## Al7ZrTa16O48 (Fmmm)
r²SCAN results
crystallographic density Dx: 8.35 g/cm^3
ΔE vs. competing phases: 50 meV per atom
cohesive energy: 7.15 eV per atom

## barium cobalt orthosilicate (No. 173)
r²SCAN results
cell volume per atom: 15 Å3/atom

## zinc blende magnesium selenide
HSE results
computed smallest valence-to-conduction band separation at the same k-point: 3.64 eV
computed energy gap including spin-orbit interaction: 3.50 eV
experiment: band gap 4.05 eV (zinc blende, 300 K), band gap 4.0 eV (zincblende)

## (0 0 1) SrCaMnO₄ surface (No. 107)
r²SCAN results
specific surface energy: 0.8 J m⁻²

## ZrGe11N16 (Pm), (101) surface
r²SCAN results
remark: may be polar
specific surface energy: 1.6 J m⁻²

## (101̄4) ZrTiN₂ surface (No. 166)
RPA, on RPBE's structures results
CO adsorption energy (RPA): -0.52 eV

## (0 1 0) boron carbide surface (No. 8)
r²SCAN results
specific surface energy: 3.8 J m⁻²

## Zn₁₆Ga₈PO₁₆N₇ (No. 6), gap: own, wavelength: 589, thickness: 500
r²SCAN with independent particles and B3LYP's gap results
polarization anisotropy of the absorption onset: 0.05 eV
linear absorption coefficient at a wavelength of 589 nm: 0.00 per μm
theoretical maximum solar cell efficiency for a film 500 nm thick: 12.3 %
electronic contribution to the relative permittivity at the independent-particle level: 4.40

## (1 1 0) ferroelectric strontium bismuth tantalate surface
band alignment in G0W0 (on r²SCAN's bands) results
G0W0 ionization potential: 7.71 eV
EA (G0W0): 3.55 eV
experiment: SrBi2Ta2O9 (Cmc21): electron affinity 3.4 eV (film, XPS)

## (1 0 1̄) Hf₃ZrN surface (No. 10)
r²SCAN+rVV10 results
specific surface energy: 2.1 J m⁻²

## BaSr₇Mn₂Ti₆O₂₄ (No. 38)
r²SCAN+U results
B0: 181 GPa

## AgPd₃S₄ (No. 84)
r²SCAN results
net magnetic moment μ: 0.0 Bohr magnetons per atom

## (1 1 1̄) Sr₂ScIrO₆ surface (No. 12)
r²SCAN results
remark: perhaps lowered by a distortion
specific surface energy: 1.4 J m⁻²

## (1 0 3) Ca₄In₂O surface (No. 141)
r²SCAN+rVV10 results
specific surface energy: 0.9 J m⁻²

## Zr₅Sn₃B (No. 193)
r²SCAN results
formation energy per atom: -0.7 eV per atom

## (112̄1) CrGe₂ surface (No. 180)
r²SCAN results
specific surface energy: 0.7 J m⁻²

## o-phosphorus pentoxide
HSE results
computed band-gap energy: 7.6 eV
experiment: P2O5 (amorphous): optical gap 8.6 eV (UV absorption edge)

## trigonal iridium ditelluride
r²SCAN+rVV10 results
cell volume per atom: 24 Å3/atom
experiment: IrTe2 (C2): volume 23.77 Å³/atom (100 K, diffraction)

## pyrochlore yttrium dititanate, ion: Li, by: interstitial, directions: 1
HSE06 (on a learned potential's structures, which DFT didn't relax again where its forces were small, with any size correction from that potential's own relaxations, and in HSE06's lattice) results
Em (Li_i, lowest-barrier path, HSE06): 1.76 eV

## ZrCu₄Ag (No. 216)
r²SCAN+rVV10 results
crystallographic density Dx: 9.14 g/cm^3
ΔE vs. competing phases: -28 meV per atom
cohesive energy: 4.44 eV per atom
total density of states (TDOS) at EF: 0.62 per eV per atom

## Ca₃Ag₂Ga₉ (No. 59)
r²SCAN results
B0: 66 GPa

## Hg₂Cd₃SeS₄ (No. 119), thallium substitutional on mercury (Tl_{Hg})
the study of a defect (r²SCAN+rVV10, against HSE06's band edges) results
E_f(defect) at EF = (EV + EC)/2 for the most favorable chemical potentials: -0.14 eV
E_form (lowest-energy defect site, midgap EF, growth conditions favouring the defect): -0.14 eV

## Ca₃CdO₄ (No. 65)
HSE results
min[E_CB2(k) − E_CB1(k)] for k near the CBM (HSE06, up to 5 eV): 1.66 eV

## Ta₈Nb₈C₆F (No. 156), spin-paired calculation
r²SCAN results
cell volume per atom: 15 Å3/atom

## Sc₃Ge (No. 86)
r²SCAN results
formation energy per atom: -0.6 eV per atom

## HoCu₄Al₈ (No. 139)
r²SCAN+rVV10 results
formation energy per atom: -0.3 eV per atom

## Ti2NbGa (Cmcm), (110) surface
the study of adsorption in HSE06 (starting from r²SCAN's structures) results
Ead of O using HSE06: -3.157 eV

## hexagonal ZrO (P-62m)
DFT-LDA results
formation energy per atom: -3.1 eV per atom

## ZrOsP (No. 62)
OFR2 results
formation energy per atom: -1.0 eV per atom

## Cd₂Sn₂SbAs₃ (No. 5), manganese substitutional on tin (Mn_{Sn})
the study of a defect (r²SCAN+rVV10, against HSE06's band edges) results
E_f(defect) at EF = (EV + EC)/2 for the most favorable chemical potentials: 1.39 eV
E_form (lowest-energy defect site, midgap EF, growth conditions favouring the defect): 1.39 eV

## cubic perovskite cesium calcium bromide
HSE results
computed band-gap energy: 5.7 eV

## Sc₃Te₂Se (No. 12)
r²SCAN+rVV10 results
crystallographic density Dx: 5.52 g/cm^3
ΔE vs. competing phases: 65 meV per atom
cohesive energy: 4.85 eV per atom
total density of states (TDOS) at EF: 0.39 per eV per atom